Computed values

SnSiO4 (Cmmm), +1.5% shear strain between [001] and [010]; r2SCANh; calculated smallest direct gap: 3.934 eV
La2ZnHfO6 (R-3), with the lattice vectors of La2ZnPtO6; HSE; calculated smallest direct gap: 5.905 eV
Hf2P2Se (P-3m1); r²SCAN; calculated smallest direct gap: 0.608 eV
cubic aluminum arsenide, +3% [001]/[110] shear strain; TASK; calculated smallest direct gap: 3.598 eV [observed: unstrained AlAs (zincblende, F-43m): smallest direct gap = 2.95 eV (300 K)]
alpha-lithium oxide, +4.5% [001]/[110] shear strain; DSH; calculated smallest direct gap: 9.275 eV
stannite Cu2HgGeS4; revTPSS (remark: doubtful: the gap is so narrow that the bands may be crossed or inverted); calculated smallest direct gap: 0.119 eV [observed: Cu2HgGeS4 (high-temperature orthorhombic, Pmn21): band gap = 1.6 eV]
Cd2OS (P3m1), at 2 GPa; r2SCANh; calculated smallest direct gap: 0.483 eV
ordered Fr3SeI0.5Br0.5 (P-6m2), +1% isotropic strain within the (0001) plane; HSE; calculated smallest direct gap: 2.050 eV
Cu2CdSiSe2Te2 (C2); HISS+SOC; calculated smallest direct gap: 1.699 eV; harmonic average of the effective mass of holes over crystal directions: 0.258 m0
ordered Sc0.125Al0.875N (P3m1); HISS+SOC; calculated smallest direct gap: 4.912 eV
Cs2ScAlTe4 (C2); DD-r2SCANH; calculated smallest direct gap: 3.709 eV
ordered In0.5Al0.5As0.25Sb0.75 (P-4m2); HSE; calculated smallest direct gap: 0.859 eV
Mg2HgZn3S6 (P3m1); GW (G0W0@r2SCAN); calculated smallest direct gap: 2.184 eV
ordered Cd0.25Hg0.5Zn0.25Te (P3m1); evGW0@r2SCAN; calculated smallest direct gap: 0.612 eV
barium titanium sulfide (C2/m), with the lattice vectors of BaHfS3; HSEsol; calculated smallest direct gap: 0.802 eV [observed: unstrained BaTiS3 (hexagonal room-temperature phase, P63cm): band gap = 0.3 eV (300 K, scanning tunnelling spectroscopy)]
CdAgCl3 (P-31m), with the lattice vectors of MgAgCl3; HSE; calculated smallest direct gap: 3.838 eV
CsRbCdZn2O4 (Cm); DD-RSH-CAM; calculated smallest direct gap: 4.124 eV
KNaLiVS4 (I-4), on the lattice of KNaLiVSe4; GGA-PBEsol; calculated smallest direct gap: 1.322 eV
YSO (Cmce); HISS; calculated smallest direct gap: 3.649 eV
Na2YScSeS3 (Pm); HSE; calculated smallest direct gap: 2.759 eV
pyrochlore Lu2Hf2O7 (Fd-3m); GGA-PBEsol; calculated smallest direct gap: 2.479 eV
Hg2Zn4S5Se (R3m); optB88-vdW; calculated smallest direct gap: 0.460 eV
NaScTe2 (P63/mmc); HSEsol; calculated smallest direct gap: 2.041 eV
Zr2PbGeS6Se2 (Cm), +0.5% biaxial strain in the (100) plane; GLLB-SC; calculated smallest direct gap: 1.347 eV